Calculated properties

| Compound | Symmetry | Case | Method | Remark | Result | measured |
|---|---|---|---|---|---|---|
| Y3AlC | Pm-3m | - | DFT (r2SCAN) | - | Voigt–Reuss–Hill shear modulus 69.75 GPa; aggregate Young's modulus Y (VRH) 163.8 GPa; stiffness matrix element C11 184.4 GPa; stiffness matrix element C12 33.40 GPa; stiffness matrix element C44 66.16 GPa; VRH Poisson's ratio 0.174 | - |
| MgYScPt2 intermetallic | I-4m2 | - | PET-OMat-S (machine-learned potential) | - | Voigt–Reuss–Hill shear modulus 13.44 GPa; aggregate Young's modulus Y (VRH) 38.51 GPa; stiffness matrix element C11 107.4 GPa; stiffness matrix element C12 84.25 GPa; stiffness matrix element C13 80.82 GPa; stiffness matrix element C33 168.8 GPa | - |
| Ni3PdIn8 intermetallic | Pm-3m | - | DFT (PBEsol) | - | Voigt–Reuss–Hill shear modulus 38.58 GPa; aggregate Young's modulus Y (VRH) 101.7 GPa; highest phonon frequency at q = 0 for the cell used in the calculation 193.7 1/cm; mixing enthalpy with respect to Fm-3m PdIn2 and Fm-3m NiIn2 2.805 meV per atom; VRH Poisson's ratio 0.319; longitudinal wave speed c_L in a polycrystal 4.149 km/s | - |
| CaPd2Zn2 intermetallic | I4/mmm | - | PET-OMat-S (machine-learned potential) | - | Voigt–Reuss–Hill shear modulus 16.40 GPa; aggregate Young's modulus Y (VRH) 45.81 GPa; stiffness matrix element C11 83.46 GPa; stiffness matrix element C12 59.41 GPa; stiffness matrix element C13 73.43 GPa; stiffness matrix element C33 112.8 GPa | - |
| magnesium mercury oxide (Mg7HgO8) | Pmmm | - | DFT (PBEsol) | - | Voigt–Reuss–Hill shear modulus 85.19 GPa; aggregate Young's modulus Y (VRH) 215.8 GPa; VRH Poisson's ratio 0.267; longitudinal wave speed c_L in a polycrystal 7.229 km/s; shear sound speed (polycrystalline) 4.076 km/s | - |
| GeO4Zr | I41/a | at 15 GPa | DFT (PBEsol) | - | Voigt–Reuss–Hill shear modulus 101.0 GPa; aggregate Young's modulus Y (VRH) 271.3 GPa; stiffness matrix element C11 483.8 GPa; stiffness matrix element C12 226.3 GPa; stiffness matrix element C13 187.0 GPa | - |
| Ce3CrN | Pm-3m | - | DFT (r2SCAN) | doubtful | Voigt–Reuss–Hill shear modulus 28.51 GPa; aggregate Young's modulus Y (VRH) 64.70 GPa; stiffness matrix element C11 66.90 GPa; stiffness matrix element C12 10.86 GPa; stiffness matrix element C44 28.83 GPa; VRH Poisson's ratio 0.135 | - |
| strontium copper germanide (SrCuGe3) | I4mm | - | SevenNet-0 (machine-learned potential) | - | Voigt–Reuss–Hill shear modulus 13.39 GPa; aggregate Young's modulus Y (VRH) 37.43 GPa; stiffness matrix element C11 73.18 GPa; stiffness matrix element C12 56.09 GPa; stiffness matrix element C13 51.37 GPa; stiffness matrix element C33 83.28 GPa | - |
| GaAl3Sb4 | I-42m | - | DFT (PBEsol) | - | Voigt–Reuss–Hill shear modulus 29.30 GPa; aggregate Young's modulus Y (VRH) 74.29 GPa; stiffness matrix element C11 80.47 GPa; stiffness matrix element C12 39.73 GPa; stiffness matrix element C13 39.68 GPa | - |
| GaIn3Se2Te2 | Cm | - | PET-OMat-S+D3(BJ) (machine-learned potential) | - | Voigt–Reuss–Hill shear modulus 12.80 GPa; aggregate Young's modulus Y (VRH) 32.61 GPa; VRH Poisson's ratio 0.274 | - |
| N2STa3 | P63/mmc | - | MACE-MPA-0 (machine-learned potential) | - | Voigt–Reuss–Hill shear modulus 84.30 GPa; aggregate Young's modulus Y (VRH) 232.3 GPa; stiffness matrix element C11 372.7 GPa; stiffness matrix element C12 258.4 GPa; stiffness matrix element C13 285.1 GPa; stiffness matrix element C33 482.1 GPa | - |
| Ag2BrCl5Pb2 | Cm | - | PET-MAD-S 1.6 (machine-learned potential) | - | Voigt–Reuss–Hill shear modulus 2.78 GPa; aggregate Young's modulus Y (VRH) 7.98 GPa; highest phonon frequency at q = 0 for the cell used in the calculation 219.4 1/cm; mixing enthalpy with respect to Pm AgPbBr3 and Pm AgPbCl3 -0.662 meV per atom; VRH Poisson's ratio 0.432; longitudinal wave speed c_L in a polycrystal 2.294 km/s | - |
| In2Ir3MgRu3Sn3 | Imm2 | - | SevenNet-l3i5 (machine-learned potential) | - | Voigt–Reuss–Hill shear modulus 15.84 GPa; aggregate Young's modulus Y (VRH) 45.91 GPa; highest phonon frequency at q = 0 for the cell used in the calculation 224.5 1/cm; mixing enthalpy with respect to F-43m MgRuIrSn and F-43m InRuIrSn -6.787 meV per atom; VRH Poisson's ratio 0.449; longitudinal wave speed c_L in a polycrystal 3.733 km/s | - |
| Hg4S2SeTe | P3m1 | - | DFT (PBEsol) | - | Voigt–Reuss–Hill shear modulus 13.94 GPa; aggregate Young's modulus Y (VRH) 38.33 GPa; stiffness matrix element C11 70.26 GPa; stiffness matrix element C12 44.50 GPa; stiffness matrix element C13 36.29 GPa; stiffness matrix element C33 84.01 GPa | - |
| titanium tungsten carbide (Ti2W2C3) | I4/mmm | - | PET-OMat-S (machine-learned potential) | - | Voigt–Reuss–Hill shear modulus 135.9 GPa; aggregate Young's modulus Y (VRH) 341.5 GPa; stiffness matrix element C11 534.5 GPa; stiffness matrix element C12 136.3 GPa; stiffness matrix element C13 101.8 GPa; stiffness matrix element C33 384.3 GPa | - |
| AsBiCs4P2Sr4 | I4mm | - | DFT (PBEsol) | - | Voigt–Reuss–Hill shear modulus 7.77 GPa; aggregate Young's modulus Y (VRH) 20.40 GPa; highest phonon frequency at q = 0 for the cell used in the calculation 193.2 1/cm; mixing enthalpy with respect to P4mm Cs2Sr2PAs and P4mm Cs2Sr2PBi 2.727 meV per atom; VRH Poisson's ratio 0.312; longitudinal wave speed c_L in a polycrystal 2.613 km/s | - |
| lanthanum rhodium phosphide (LaRhP) | P-6m2 | - | PET-OMAD-S (machine-learned potential) | - | Voigt–Reuss–Hill shear modulus 23.43 GPa; aggregate Young's modulus Y (VRH) 65.70 GPa; stiffness matrix element C11 169.1 GPa; stiffness matrix element C12 138.1 GPa; stiffness matrix element C13 89.86 GPa; stiffness matrix element C33 107.9 GPa | - |
| O8PbSiSn2 | Cmmm | - | DFT (PBEsol) | - | Voigt–Reuss–Hill shear modulus 90.22 GPa; aggregate Young's modulus Y (VRH) 234.2 GPa; VRH Poisson's ratio 0.298; longitudinal wave speed c_L in a polycrystal 6.564 km/s; shear sound speed (polycrystalline) 3.521 km/s | - |
| cesium gold chloride (Cs2AuCl) | R-3m | - | vdW-DF2 | - | Voigt–Reuss–Hill shear modulus 5.55 GPa; aggregate Young's modulus Y (VRH) 14.45 GPa; stiffness matrix element C11 19.33 GPa; stiffness matrix element C12 6.68 GPa; stiffness matrix element C13 10.37 GPa | - |
| Ag3Se2TaTe2 | Cmm2 | - | PET-MAD-S 1.6 (machine-learned potential) | - | Voigt–Reuss–Hill shear modulus 9.92 GPa; aggregate Young's modulus Y (VRH) 25.35 GPa; VRH Poisson's ratio 0.278; longitudinal wave speed c_L in a polycrystal 2.325 km/s; shear sound speed (polycrystalline) 1.290 km/s; Debye temperature (elastic) 134.8 K | - |
| sodium strontium lead bromide (Na2SrPbBr6) | R3 | - | PET-OMat-S (machine-learned potential) | - | Voigt–Reuss–Hill shear modulus 6.94 GPa; aggregate Young's modulus Y (VRH) 18.40 GPa; stiffness matrix element C11 26.52 GPa; stiffness matrix element C12 13.30 GPa; stiffness matrix element C13 13.84 GPa; stiffness matrix element C33 24.35 GPa | - |
| lead mercury telluride (PbHg3Te4) | P-43m | - | PET-MAD-S 1.6 (machine-learned potential) | - | Voigt–Reuss–Hill shear modulus 4.24 GPa; aggregate Young's modulus Y (VRH) 12.22 GPa; stiffness matrix element C11 41.62 GPa; stiffness matrix element C12 32.52 GPa; stiffness matrix element C44 4.04 GPa; VRH Poisson's ratio 0.443 | - |
| Bi2Te3 | R-3c | - | DFT (PBEsol) | - | Voigt–Reuss–Hill shear modulus 7.70 GPa; aggregate Young's modulus Y (VRH) 21.73 GPa; stiffness matrix element C11 50.96 GPa; stiffness matrix element C12 36.91 GPa; stiffness matrix element C13 36.54 GPa | Bi2Te3 (R-3m): shear modulus 18 GPa (polycrystal, 300 K, resonant ultrasound), Young's modulus 32 GPa |
| strontium cadmium oxide (SrCdO2) | R-3m | - | PET-OMAD-S (machine-learned potential) | - | Voigt–Reuss–Hill shear modulus 43.01 GPa; aggregate Young's modulus Y (VRH) 114.0 GPa; stiffness matrix element C11 177.5 GPa; stiffness matrix element C12 93.58 GPa; stiffness matrix element C13 67.39 GPa; stiffness matrix element C33 166.8 GPa | - |